Computed values

OV⁰ in 3C-SiC with side C+C+C
functional: VASP (PBE, k-mesh)
ZPL: 0.8501 eV
Huang-Rhys factor S: 0.503
radiative decay lifetime: 132 ns

Ir4In3GaB2 (C2)
functional: r2SCAN
net magnetization: 0.00 μB per atom

HS–Si–Si(NH)–OCH3 dimer structure (applied strain: −0.5%)
functional: PBE
combined strain and steric hindrance energy: 0.98 eV per dimer
ionisation potential: 3.93 eV

Ge, doped with 10^20.29 cm⁻³ Ga, grown at 550 °C
functional: our DFT code (r2SCAN)
remark: an upper limit
log₁₀(compensating charge density/cm⁻³): 12

Be4P6N12S (I-43m)
functional: HSE06
theoretical band gap Eg: 5.84 eV

Si: the Si(001) surface with 2 As, 1 P and 1 H added, structure 05d1f7
functional: our DFT code (PBEsol)
energy difference ΔE with respect to the starting configuration: 0.43 eV

CuHg4Te5 (Imm2), no spin
functional: PBE
theoretical band gap Eg: 0.00 eV

GaAlS3 (Pnma)
functional: HSE06
theoretical band gap Eg: 3.31 eV

Na3VO4 (P-421c), ion: Na, by: vacancy
functional: the learned potential PET-MAD (on structures that it relaxed and DFT didn't)
Em for Na vacancy migration (ML potential): 0.15 eV
3D percolation barrier for sodium vacancy hopping, computed with a machine-learning force field (MLFF): 0.15 eV

Tl8Si3Te3S7 (P1)
functional: r2SCAN+rVV10
formation energy: -0.50 eV atom⁻¹

CdZnSeS (R3m), (11-20) face
functional: r2SCAN+rVV10
surface energy: 0.55 J/m2

TiGeSb (Pnma), compare: structure
functional: LDA
DFT-LDA atomic volume: 18.00 Å3/atom
formation energy in the local density approximation: -0.479 eV atom⁻¹
experimental value: TiGeSb (P4/nmm): volume 18.76 Å³/atom (295 K, diffraction)

Ti2Sb (I4/mmm)
functional: r2SCAN
largest local moment: 0.58 μB
magnetization: 0.00 T
absolute value of the spin polarization at EF: 0.0 %
E(lowest non-FM order) − E(FM): -14 meV per magnetic atom

Mg14ZnO15 (I4/m)
functional: an optimally tuned hybrid (PBE-based)
tuned short-range exact-exchange mixing parameter: 34.7 %
WF spread Ω for the orbital used to tune the hybrid: 0.89 Å²

Ca5Sb3 (P63/mcm)
functional: PBE
net magnetization: 0.10 μB per atom

Nd4O4Se3 (Amm2)
functional: HSE06
remark: 4f levels left out
theoretical Eg^dir: 2.24 eV
experimental value: band gap 1.87 eV (diffuse reflectance)

K4ZnBeO4 (I222)
functional: r2SCAN
average volume per atom: 15.3 Å3/atom

PdAgH (P4/mmm)
functional: r2SCAN
formation energy: -0.08 eV atom⁻¹

LaBS3 (Pna21)
functional: r2SCAN+rVV10
volumetric mass density: 3.91 g/cm³
ΔE vs. competing phases: -61 meV atom⁻¹
cohesive energy (E_coh): 5.52 eV atom⁻¹

ThIr3B2 (P6/mmm)
functional: PBE
volumetric mass density: 16.33 g/cm³
ΔE vs. competing phases: -13 meV atom⁻¹
cohesive energy (E_coh): 7.49 eV atom⁻¹
DOS at the Fermi level: 0.39 per eV per atom

Pb3Br7 (C2/m)
functional: r2SCAN+rVV10
average volume per atom: 32.2 Å3/atom

CaBeZnAs2 (P-3m1)
functional: r2SCAN+rVV10
net magnetization: 0.00 μB per atom

YBiO2S (P3m1), (11-20) face, against: water
functional: band alignment (HSE06, as a correction to r2SCAN+rVV10)
band-edge margin for hydrogen production at pH 7 with the HSE06 hybrid functional: 2.45 eV
E(O₂/H₂O) − EV (HSE06, pH 7): -0.36 eV
limiting driving force for water splitting at pH 7 (HSE06): -0.36 eV

ZrGeSb (P4/nmm), (001) surface
functional: PBE
surface energy: 0.79 J/m2

Ti5Ga2C4 (R-3m)
functional: r2SCAN
formation energy: -0.84 eV atom⁻¹

6 um, 1E16/cm3 doped 3C-BN drift region
functional: VASP (mBJ)
remark: an upper limit
log₁₀ J_tun at breakdown: -20 A/cm²

LaThNi4 (P4/nmm)
functional: r2SCAN
net magnetization: 0.00 μB per atom

Ca5Pd2Bi (I4/mcm)
functional: r2SCAN
average volume per atom: 28.6 Å3/atom

Li2GeS3 (Cmc21)
functional: HSE06
theoretical Eg^dir: 3.77 eV

Na2Cd3Cl8 (R-3m), (0001) face
functional: r2SCAN+rVV10
surface energy: 0.27 J/m2

ZrNBr (R-3m)
functional: r2SCAN+rVV10
theoretical band gap Eg: 1.73 eV

PbSnTe2 (P4/nmm)
functional: r2SCAN+rVV10
volumetric mass density: 7.31 g/cm³
ΔE vs. competing phases: 6 meV atom⁻¹
cohesive energy (E_coh): 3.27 eV atom⁻¹